FeB (No. 63) by PBEsol (remark: the magnetic order is undecided) -> largest site-resolved magnetic moment 1.14 μB, magnetisation μ_0M 0.84 T, unsigned degree of spin polarisation at E_F 55 %, min(E_non-FM) − E_FM 0.0 meV per magnetic atom [experimental value: FeB (FeB type, Pnma): saturation moment per atom 0.56 μB (bulk magnetic measurements); FeB (Pnma): ordered moment 1.1 μB (for Fe, 4 K, magnetisation)]
W2NiC2 (Imm2) by r²SCAN (remark: the magnetic order is undecided) -> largest site-resolved magnetic moment 0.72 μB, magnetisation μ_0M 0.07 T, unsigned degree of spin polarisation at E_F 10 %, min(E_non-FM) − E_FM 0.0 meV per magnetic atom
Sr₂Sc₂O₅ (No. 62) by r²SCAN -> volume per atom 13.4 Å^3/atom
SiSeF8 (P1) by r2SCAN+rVV10 -> volume per atom 13.9 Å^3/atom
In₆O₈(O₂) (No. 14) by r²SCAN -> theoretical direct gap E_g^dir 1.32 eV
Co₃Ni₄B₃ (No. 186) by PBEsol -> total magnetic moment per atom 0.31 μB per atom
Y₂Sc₃Ni₃ (No. 63) by r²SCAN -> volume per atom 20.4 Å^3/atom
α-PbO (No. 129) by r2SCAN+rVV10 -> exfoliation energy per unit area 22.4 meV/Å^2
La₂NiAl₇ (No. 109) by r²SCAN -> total magnetic moment per atom 0.00 μB per atom
CaSeO₄ (No. 215) by r²SCAN -> total magnetic moment per atom 0.00 μB per atom
SnVO₃F (No. 15) by r2SCAN+rVV10 -> volume per atom 11.9 Å^3/atom
Ce₂Fe₆Be₁₁ (No. 166) by r²SCAN -> heat of formation -0.01 eV atom⁻¹